DFT results

[ωB97M-V/C-PCM//B3LYP-D4] aqueous cleavage of the Si-O bond of Si(OH)3-OAs(OH)2 (a cluster model of arsenic-doped oxide) by F⁻, 3 further explicit waters, etchant at 1 mol/L, associative path (remark: this method missed its lab check; the change with temperature is unreliable): log10 k (Eyring, per bond, k in s⁻¹, 80 °C, 1 M etchant) = 6.4
[PBE0-D3(BJ)//ωB97X-D3(BJ)] gas-phase dissociation Hf(MeCp)2 → Hf(MeCp) + MeCp (remark: not checked against measurements; a ground state's spin is unsure): BDE at 0 K = 4.56 eV
[HSE06] SnNb3S6 (space group P63/mcm), r2SCAN structure: product of bulk resistivity and electron mean free path for current along a, with constant mean free path = 25.8 ×10⁻¹⁶ Ω m², ρ₀λ product along c (constant mean free path approximation) = 773 ×10⁻¹⁶ Ω m², resistivity scaling figure of merit ρλ (constant-λ approximation, from orientation-averaged σ) = 38.0 ×10⁻¹⁶ Ω m²
[rev-vdW-DF2] an adlayer of C6H6 on Si/Ti-terminated Ti5Si3(0001), 1.44 nm² cell (remark: the program warned about an electronic state): surface work function at 0.7 adsorbates/nm² = 4.16 eV, surface work function at 1.4 adsorbates/nm² = 3.91 eV, surface work function at 2.1 adsorbates/nm² = 3.71 eV
[r2SCAN+rVV10//rev-vdW-DF2] atomic Br adsorbed on Si/Ti-terminated C54-TiSi2(131) (axes a < b < c) (remark: the same calculation in rev-vdW-DF2 missed its lab check on binding energies): adsorption free energy in the harmonic approximation at 200 °C and 10 Pa = -2.88 eV, adsorption free energy in the harmonic approximation at 300 °C and 10 Pa = -2.68 eV, adsorption free energy in the harmonic approximation at 400 °C and 10 Pa = -2.48 eV
[HSE06] diamond cubic Si (space group Fd-3m), B on Si's site next to interstitial C, charge 0, spin 1/2, about C2v symmetry, nucleus: Si with 4 Si at 2.34 to 2.36 Å, 6.57 Å from the atom with the most spin, mean of 4 alike (remark: rough, as it's sensitive to the k-mesh; the isotropic part lacks core polarization): Fermi-contact hyperfine coupling a for silicon-29 = -5.45 MHz, ²⁹Si anisotropic HFCC A_aniso (A∥ = A_iso + 2A_aniso) = -0.42 MHz
[LAK on r2SCAN geometries] amorphous In-Ga-Zn oxide (In:Ga:Zn = 2:1:1), O atom (bonded to 1 In, 1 Ga and 2 Zn; 2.96 Å from the defect) at an O vacancy holding one H (charge +1; as H on metal; the missing O was bonded to 1 In, 1 Ga and 1 Zn; nearest metals Zn at 1.7 Å, In at 2.1 Å, Ga at 2.5 Å, Ga at 3.0 Å and Zn at 3.6 Å) (remark: such values missed their lab check; a learned potential made the glass; includes a lasting rearrangement of the glass): oxygen-17 quadrupolar coupling C_Q = -2.14 MHz
[rev-vdW-DF2 on r2SCAN+rVV10 geometries] densified glassy SiO2, one Ne atom, at one cell's lowest site, centred 2.77 Å from the nearest atom of the undisturbed glass, closest contact Ne to O 2.79 Å (remark: not checked against measurements; the glass is a bond-switching model): energy of solution from the gas phase (negative if energetically favourable) = -0.04 eV
[ωB97M-V/SMD//B3LYP-D4] fourth transition state in the aqueous cleavage of the Si-N bond of Si(NH2)2(OH)-N(SiH3)2 (a cluster model of silicon nitride) by HF with H3O⁺, 3 further explicit waters, etchant at 1 mol/L, its parts already together, associative path; at this point: H transfer: Si-N WBO (bond to leaving group) = 0.62, charge of the central Si in Knizia's intrinsic atomic orbital scheme = 1.79 e, IAO partial charge of the leaving nitrogen atom = -1.32 e
[r²SCAN] amorphous Ga2O3, Ga atom (bonded to 5 O; 3.30 Å from the defect) at interstitial H (charge -1; as a hydroxyl; nearest metals Ga at 2.5 Å, Ga at 2.5 Å, Ga at 2.8 Å, Ga at 3.0 Å and Ga at 3.0 Å) (remark: such values missed their lab check; a learned potential made the glass; metals trap two of the electrons, and in HSE06 such forms are almost never as stable as charge +1; includes a lasting rearrangement of the glass): nuclear quadrupole coupling constant C_Q of ⁷¹Ga = -6.9 MHz, asymmetry ηQ of the quadrupole coupling tensor = 0.59
[HISS] molecule of O2 occupying an interstice in an amorphous oxide of Ga and Zn in the atomic ratio 1:5, at a site beside a void where it rests at charge 0 as a triplet O2 molecule, with O bonded to no metal, and O bonded to Zn at 2.46 Å, Fermi level at the conduction band minimum, against O2 gas (remark: a learned potential made the glass; not checked against measurements, and a related check on crystals missed; without dispersion; one site in one model; includes a lasting rearrangement of the glass): E_f (q = -1) = -0.78 eV, E_f (q = -2) = -1.59 eV
[r2SCAN+rVV10 on rev-vdW-DF2 geometries] clean Ir(111), ordered monolayer of the phosphonic acid C8H19O3P (R-PO(OH)2 → RPO3H* + ½ H2, R = octyl), 5.24 molecules per nm², 1 per cell (remark: not checked against measurements; a thicker slab probably binds a little more strongly): SAM formation energy per molecule vs the unfunctionalized surface and gas-phase precursor (negative if exothermic) = -2.06 eV
[transition-state theory on rev-vdW-DF2//r2SCAN+rVV10] clean Ru(0001), reaction [C7H5O]* + HfCp(NMe2)3 → NMe2* + [C7H5O]Hf(C5H5)(NMe2)2* (HfCp(NMe2)3 = (cyclopentadienyl)tris(dimethylamido)hafnium) at a full inhibitor layer of benzaldehyde (bound by benzaldehyde → C7H5O* + ½ H2; 2.5 per nm²), 1.57 nm² cell, gas at 10 Pa (remark: not checked against measurements; a higher saddle may lie on the way; a surface atom is drawn up, over an unknown barrier; from a constrained structure, not a true saddle; the product can fall back, so it assumes a further step that takes 1 s; with estimated vibrations): log10 of net reaction events per site per second at 150 °C, disregarding competing reactions = -34.3, log10 of net reaction events per site per second at 250 °C, disregarding competing reactions = -31.7, log10 of net reaction events per site per second at 350 °C, disregarding competing reactions = -29.8
[optB88-vdW//rev-vdW-DF2] surface step Rh(CH2CHCHCH2)* + O* → Rh(CH2CHCCH2)* + OH* on the (211) face of rhodium (remark: this method puts whole depositions too far uphill): reaction energy E_rxn, non-interacting separate adsorbates = 0.08 eV
[r²SCAN] TiN (space group Fm-3m), under a constant hydrostatic pressure of 8 GPa, in tension along [111], other stresses relaxed, stress and strain counted from the hydrostatic state (remark: past the first instability in r2SCAN): smallest Christoffel matrix eigenvalue ρv² over all directions at 20% tensile strain = 13.0 GPa, smallest Christoffel matrix eigenvalue ρv² over all directions at 22.5% tensile strain = -19.7 GPa, smallest Christoffel matrix eigenvalue ρv² over all directions at 25% tensile strain = -50.4 GPa, smallest Christoffel matrix eigenvalue ρv² over all directions at 37.5% tensile strain = -148.9 GPa
[ωB97M-V//ωB97X-D3(BJ)] gas-phase metathesis Ni(C3H5)(C5H5) + Si2H6 → NiH(C5H5) + CH2CHCH2SiH2SiH3 (remark: not checked against measurements; the saddle lies below the separated products; part of the path wasn't followed, so the barrier may be higher): H(TS) − H(separated reactants) at 298 K on the singlet (S = 0) surface = 89.9 kJ mol⁻¹
[HSE06] CuAu-I ordered InGaAs2 (space group P-4m2), vacancy of Ga, an ordered alloy, in its lowest form at each charge (remark: the spin is unsure; not checked against measurements): Ω_rel for q = -1 with EF at the valence-band maximum = -9.3 Å^3, relaxation volume at charge -1, Fermi level at the bottom of the conduction band = -25.9 Å^3, strain derivative of the defect formation energy, dE_f/dε, for biaxial tension in the (001) plane, q = -1, EF at the VBM = 21 meV/%, min. dE_f/dε over orientations (uniaxial stress ∥ [100], tetragonal cell, tensile ε > 0, q = -1, EF = E_VBM) = -4 meV/%, formation energy change per unit tensile strain under uniaxial stress along [100] (tetragonal axes), highest value over orientations, q = -1, EF at the valence band maximum = 24 meV/%
[scalar-relativistic LDA] free pair of neutral rubidium and molybdenum atoms, lowest electronic state found, relative to the separate atoms (remark: not checked against measurements): energy relative to the separated atoms at R = 2.4 Å = 0.149 eV, energy relative to the separated atoms at R = 2.6 Å = -0.395 eV, energy relative to the separated atoms at R = 2.8 Å = -0.743 eV, energy relative to the separated atoms at R = 3 Å = -0.939 eV
[PBEsol] Cu3Au-type HfIr3: lattice constant a = 3.9237 Å; vs observed: a = 3.933 Å
[scalar-relativistic r2SCAN] free pair of neutral gold and bismuth atoms, lowest electronic state found, spin-unrestricted: ⟨S²⟩ at 0.45 Å = 0.00, ⟨S²⟩ at 0.5 Å = 0.00, ⟨S²⟩ at 0.6 Å = 3.01, ⟨S²⟩ at 0.7 Å = 0.00, ⟨S²⟩ at 0.8 Å = 0.00, ⟨S²⟩ at 0.9 Å = 0.00
[rev-vdW-DF2//r2SCAN+rVV10] bare Cu(111), reaction RuO4 → RuO3* + O* at a full inhibitor layer of diethyl sulfide (bound by Et2S → C4H9S* + ½ H2; 2.7 per nm²), 1.48 nm² cell (remark: not checked against measurements; from a constrained structure, not a true saddle; the inhibitors move aside, over an unknown barrier): transition-state energy referenced to the reactants at infinite separation = -1.97 eV, ETS − EIS, with the adsorbed state as initial state (IS) = 0.68 eV, change in transition-state energy due to the inhibitor (inhibited − uninhibited, most favorable site on each) = -0.17 eV
[r2SCAN+rVV10] wurtzite GaN with 25% Fe on the cation sublattice, stress-free, one quasi-random Ga36Fe12N48 cell (remark: this method missed its lab check; the gap is narrow, which makes responses unsure; an electronic state is unsure): ε∞ perpendicular to c = 6.39, ε∞,∥ = 6.64
[ωB97M-V//PBE0-D3(BJ)] the gas-phase reaction Hf(NMe2)3(hmds) → Hf(NMe2)3 + hmds, hmds: bis(trimethylsilyl)amido (remark: not checked against measurements): BDE at 298 K = 493.8 kJ mol⁻¹, ΔG (298 K, 1 bar) = 425 kJ mol⁻¹, ΔG (500 K, 1 bar) = 378 kJ mol⁻¹, ΔG (700 K, 1 bar) = 331 kJ mol⁻¹
[PW6B95-D3(BJ)//ωB97X-D3(BJ)] formation of W(OH)Cl5 from WOCl4 and HCl via gas-phase addition (remark: not checked against measurements): H(TS) − H(separated reactants) at 298 K on the singlet (S = 0) surface = 83.0 kJ mol⁻¹